Simulation summary

We ran r²SCAN+rVV10 on Hg3Zn2Te5 in Imm2 and found that its atomic volume is 31.9 Å^3/atom.
We ran r2SCAN on CsNaPtC2 in P3m1 and found that its atomic volume is 25.5 Å^3/atom.
We ran PBE on BaPb in P4/mmm, #123 and found that its atomic volume is 38.8 Å^3/atom.
We ran r²SCAN+U+rVV10 on MoCl4 in P-1 and found that its atomic volume is 24.6 Å^3/atom.
When La2PtCuSb4 in I-42m (no spin) is calculated with r2SCAN, the atomic volume is 25.8 Å^3/atom.
When WPO$_4$ in Amm2, #38 is calculated with r2SCAN, the atomic volume is 11.0 Å^3/atom.
We ran r2SCAN on AgCd in I4/mcm, #140 and found that its atomic volume is 19.3 Å^3/atom. Measurements on AgCd (Pm-3m) find a volume of 18.46 Å³/atom (diffraction).
We ran HSEsol on Rb2PtI6 in Fm-3m and found that its atomic volume is 39.0 Å^3/atom. As measured, Rb2PtI6 (Fm-3m) has a volume of 39.20 Å³/atom (diffraction).
We ran PBE on Nb$_4$Co$_5$Sb$_5$ in I$\bar{4}$, #82 and found that its atomic volume is 18.5 Å^3/atom.
We ran r²SCAN+U on SrLaMnWO$_6$ in I$\bar{4}$, #82 and found that its atomic volume is 13.2 Å^3/atom.
We ran r²SCAN+U+rVV10 on V$_7$O$_6$F$_2$ in R$\bar{3}$m, #166 and found that its atomic volume is 10.3 Å^3/atom.
When Mn2Cu3Be3 in I4/mmm is calculated with r2SCAN, the atomic volume is 10.9 Å^3/atom.
When NaRu2Ge2 in I4/mmm is calculated with r2SCAN, the atomic volume is 17.6 Å^3/atom.
We ran PBE on B33 ZrNi in Cmcm, #63 and found that its atomic volume is 16.8 Å^3/atom. In experiments on it, the volume is 16.65 Å³/atom (diffraction).
When Be$_4$Cr$_3$O$_{13}$ in P$\bar{4}$, #81 is calculated with r2SCAN, the atomic volume is 16.1 Å^3/atom.
When NaTm$_2$AgTe$_4$ in C2/m, #12 is calculated with HSEsol, the atomic volume is 28.6 Å^3/atom.
We ran r²SCAN+rVV10 on OsPS in P2$_1$/c, #14 and found that its atomic volume is 15.3 Å^3/atom.
When O1-lithium titanium disulfide is calculated with PBE, the atomic volume is 15.9 Å^3/atom. In the lab, it shows a volume of 16.03 Å³/atom (diffraction).
When Nb$_2$Ni$_2$In in P4/mbm, #127 is calculated with r2SCAN, the atomic volume is 15.4 Å^3/atom.
When MoRu$_5$H$_2$ in Cm, #8 is calculated with PBE, the atomic volume is 11.1 Å^3/atom.
When Cs$_3$Pd$_2$P$_4$ in Amm2, #38 is calculated with r2SCAN, the atomic volume is 36.1 Å^3/atom.
We ran r²SCAN+rVV10 on RbSrBi in P-62m and found that its atomic volume is 42.7 Å^3/atom.
We ran r2SCAN on CaMg$_5$N$_4$ in P$\bar{3}$m1, #164 and found that its atomic volume is 12.2 Å^3/atom.
When RbMn$_2$SbS in I4mm, #107 is calculated with r2SCAN, the atomic volume is 26.4 Å^3/atom.